Compound	Space group	System	Method	Remark	Result	measured
K2Hg(CN)4	Fd-3m	-	HSE06+D3	-	isotropic shear modulus 2.51 GPa; isotropic Young's modulus 7.20 GPa; isotropic Poisson's ratio 0.434; elastic constant C11 23.5 GPa; elastic constant C12 15.5 GPa; elastic constant C13 15.5 GPa	-
KInSe2	C2/c	-	BLYP	-	calculated band gap 1.23 eV	KInSe2 (C2/c): optical gap 2.71 eV (at an unstated temperature, from a Tauc plot of absorption, on a film)
rutile manganese difluoride	-	-	RPBE	-	longitudinal speed of sound 5.43 km/s; transverse speed of sound 2.69 km/s; Debye temperature 363 K	longitudinal speed of sound 5.742 km/s (rutile, 293 K, Hill average of single-crystal constants, pulse ultrasonic), transverse speed of sound 2.764 km/s (rutile, 293 K, Hill average of single-crystal constants, pulse ultrasonic), Debye temperature 367 K (rutile, from elastic constants)
La2O2Te	I4/mmm	on the r2SCAN structure	HSE06 with spin-orbit coupling	-	calculated band gap 2.58 eV	-
thorium oxyselenide	P4/nmm	-	r2SCAN+D4	-	lattice constant a 4.030 Å; lattice constant c 7.039 Å	a = 4.018, c = 7.02 Å (100 K, diffraction)
antiferroelectric orthorhombic sodium niobium oxide	Pbcm	-	RPBE	-	lattice constant a 5.658 Å; lattice constant b 5.749 Å; lattice constant c 15.683 Å	a = 3.915 Å (perovskite, on the paper's own axes)
strontianite (strontium carbonate)	-	-	r2SCAN+D3	-	bulk modulus 68 GPa	bulk modulus 58 GPa (strontianite, isothermal, pressure derivative assumed 4, DAC compression)
In4(P2S6)3	P21/c	on the r2SCAN+rVV10 structure	r2SCAN0	-	calculated band gap 3.49 eV	-
CaSiN2	Pbca	on the r2SCAN structure	HSE06	-	calculated band gap 4.75 eV	optical gap 4.5 eV (at an unstated temperature, by diffuse reflectance)
chalcopyrite copper aluminum sulfide	I-42d	-	r2SCANh	-	elastic constant C33 123 GPa; elastic constant C44 52.8 GPa; elastic constant C66 51.9 GPa	-
titanium trisulfide	P21/m	-	B3LYP	it relaxed far from the starting structure	calculated band gap 1.56 eV	optical gap 1.07 eV (at an unstated temperature, from the photocurrent's spectrum, on interconnected ribbons)
hcp cadmium metal	-	-	B3LYP	-	lattice constant a 3.044 Å; lattice constant c 6.108 Å	a = 2.98, c = 5.62 Å (hcp, 298 K)
fluorite-type strontium chloride	Fm-3m	-	MS2	-	lattice constant a 6.979 Å	a = 7 Å (cubic)
caesium metavanadate	Pbcm	-	B3LYP	it relaxed far from the starting structure	calculated least direct gap 4.82 eV	-
Ca5(PO4)3F	P63/m	-	PBE+D3	-	calculated least direct gap 5.74 eV	-
orthorhombic silver sulphate	-	-	LAK	-	calculated band gap 1.88 eV	optical gap 3.86 eV (at room temperature, by diffuse reflectance, on a polycrystalline sample)
rock-salt sodium bromide	Fm-3m	-	PBEsol	-	electronic permittivity 2.94	electronic permittivity 2.6 (NaCl structure, 290 K)
KH	Fm-3m	-	HSEsol	-	formation energy -0.25 eV per atom	formation enthalpy -13.819 kcal/mol (298 K, reaction calorimetry with water)
double perovskite barium magnesium tungstate	-	-	PBE	-	highest phonon at Γ with LO-TO splitting 778 cm⁻¹	-
FeSi-type manganese monosilicide	-	-	vdW-DF-cx	-	volume 11.3 Å³ per atom	volume 11.84 Å³/atom (diffraction)
cotunnite-type SnCl2	Pnma	-	MS2	-	lattice constant a 7.772 Å; lattice constant b 4.406 Å; lattice constant c 9.385 Å	a = 7.793, b = 4.43, c = 9.207 Å (diffraction, on the paper's own axes)
AuSrSi3	I4mm	-	HSE06+D3	-	formation energy -0.43 eV per atom	-
foordite tin niobate	-	-	r2SCAN+D4	-	calculated least direct gap 2.01 eV	-
D022 TaPd3	I4/mmm	-	optB86b-vdW	-	volume 15.2 Å³ per atom	volume 15.01 Å³/atom (diffraction)